rev-vdW-DF2 run on bismuth pyrostannate [C2/m], P = 12 GPa finished: average volume per atom = 12.5 Å³/atom
r²SCAN run on LuWN₃ [P2₁/m] finished: polycrystalline transverse sound velocity = 2.245 km s⁻¹, elastic-constant Debye temperature T_D = 303.2 K
r²SCAN run on Sc₃NiGa₃Si₂ [P6̄2m] finished: average volume per atom = 16.2 Å³/atom
GGA-PBEsol run on Ba₂ScSbO₆ [Fm3̄m], biaxially strained by +1.5% in the (001) plane finished: ε(0) = 26.1 [experimental value: unstrained Ba2ScSbO6 (tetragonal): static permittivity 24.3 (at 1 MHz)]
HSE06 run on ScZr₂Si [I4̄m2] (remark: without LO-TO splitting) finished: highest Γ-point phonon frequency = 271 cm⁻¹
r²SCAN run on 27R-SiC [R3m] finished: lowest optical phonon frequency at Γ (imaginary shown as negative) = 103.3 cm⁻¹
r²SCAN run on RbCeS₂ [R3̄m], +1.2% [11̄00] uniaxial strain finished: average volume per atom = 30.3 Å³/atom [experimental value: unstrained RbCeS2 (R-3m): volume 29.77 Å³/atom (293 K, diffraction)]
mBEEF run on ZrPt₆Si₄ [P6̄m2] finished: average volume per atom = 14.8 Å³/atom
PET-OMAD-S (machine-learned potential) run on Sr₂MgLi [P4mm] finished: compression modulus = 15 GPa
HISS run on Cu₂HgSiSe₄ [I4̄2m] finished: theoretical band gap = 1.51 eV
r2SCAN+D3(BJ) run on hexagonal Sb₂Te, biaxially strained by +0.75% in the (101̄0) plane (remark: without LO-TO splitting) finished: highest Γ-point phonon frequency = 176 cm⁻¹ [experimental value: Sb2Te (P-3m1): highest zone-centre phonon 162 cm⁻¹ (film, Raman at room temperature)]
SevenNet-l3i5 (machine-learned potential) run on Ba₄Si₂Se₃S₅ [P1] finished: average volume per atom = 29.3 Å³/atom
MACE-MPA-0 (machine-learned potential) run on Ta₄GeSi₇ [P4mm] finished: average volume per atom = 14.8 Å³/atom
r2SCAN+rVV10 run on Ti₄WRu₃ [P4/mmm] (remark: doubtful: it includes the strain energy of another functional's geometry) finished: heat of formation = -0.62 eV atom⁻¹
GGA-PBEsol run on SrCuAsF [P4/nmm] finished: compression modulus = 67 GPa
PET-OMat-S (machine-learned potential) run on Mg₄IrPtSi₂ [P6̄m2] finished: lowest optical phonon frequency at Γ (imaginary shown as negative) = 79.38 cm⁻¹
r2SCAN+rVV10 run on RuRhAl₂ [Fm3̄m] finished: average DOS within approximately ±0.2 eV of the Fermi level = 0.258 states/eV per atom, mean carrier speed at the Fermi energy = 8.958 10⁵ m/s, orientationally averaged unscreened plasma frequency = 6.509 eV, directionally averaged resistivity–mean free path product = 10.86 10⁻¹⁶ Ω m²
r²SCAN run on Zn₂Hg₃Te₅ [I4̄m2] finished: average volume per atom = 32.6 Å³/atom
HISS run on ZnCrF₆ [R3̄], -2.4% [0001] uniaxial strain finished: theoretical band gap = 4.50 eV
PET-OMAD-S (machine-learned potential) run on Mg2Y2Ag3Au [I4mm] finished: average volume per atom = 20.3 Å³/atom
r²SCAN run on RbSc₂Cl₇ [Cmmm], biaxially strained by +3% in the (001) plane finished: E_strained − E_unstrained = 13.70 meV atom⁻¹, half-trace of the in-plane stress tensor (compression negative) = 2.586 GPa
GGA-PBEsol run on ZnLaScCd [I4̄m2], lattice fixed to that of MgLaScCd finished: lowest optical phonon frequency at Γ (imaginary shown as negative) = 75.30 cm⁻¹
TASK run on Rb2Ca2AsSb [P4mm] (remark: doubtful) finished: directional harmonic mean hole mass ⟨1/m_h*⟩⁻¹ = 4.697 mₑ
TPSSh run on orthorhombic CuGeO3 [Pmma], -1.5% uniaxial strain along [010] (remark: not the ground state) finished: theoretical band gap = 1.90 eV [experimental value: unstrained CuGeO3 (orthorhombic chain germanate, Pmma): band gap 3.5 eV (optical absorption)]
GGA-PBEsol run on Cu₂AuIn [P4/mmm] finished: average DOS within approximately ±0.2 eV of the Fermi level = 0.271 states/eV per atom, mean carrier speed at the Fermi energy = 11.34 10⁵ m/s, G_Hill = 35.78 GPa, E_Hill = 98.82 GPa, stiffness matrix element C11 = 190.1 GPa, stiffness matrix element C12 = 98.20 GPa
LDA run on SrBa₂PbTeSe₃ [Pm] finished: average volume per atom = 32.6 Å³/atom
PET-OMat-S (machine-learned potential) run on InGa₄N₅ [R3m] finished: stiffness matrix element C44 = 77.53 GPa, Poisson's ratio (Hill) = 0.249, Vickers hardness (empirical model) = 13.76 GPa, aggregate compressional wave velocity V_P = 6.680 km s⁻¹, polycrystalline transverse sound velocity = 3.861 km s⁻¹, elastic-constant Debye temperature T_D = 548.5 K
r²SCAN run on Cd₂Zn₃S₂Te₃ [R3m] finished: lattice parameter a = 4.249 Å, lattice parameter c = 52.32 Å, density = 5.285 g/cm³, avg. NN distance r_NN = 2.551 Å
MACE-MPA-0 (machine-learned potential) run on Ba₃LaC₄ [I4/mmm] (remark: doubtful: it relaxed to a cell whose proportions differ from the given one's by over 8%; without LO-TO splitting) finished: highest Γ-point phonon frequency = 391 cm⁻¹
SevenNet-l3i5 (machine-learned potential) run on Bi₂CrAlO₆ [R3], lattice fixed to that of Bi₂CrGaO₆ (remark: without LO-TO splitting) finished: highest Γ-point phonon frequency = 636 cm⁻¹
GGA-PBEsol run on Rb₂CdF₂Cl₂ [I4/mmm], P = 6 GPa (remark: without LO-TO splitting) finished: highest Γ-point phonon frequency = 425 cm⁻¹
TM run on Pb2MgSSe2 [Imm2], +0.75% uniaxial strain along [100] finished: E_strained − E_unstrained = 0.288 meV atom⁻¹, uniaxial stress (tension positive) = 0.510 GPa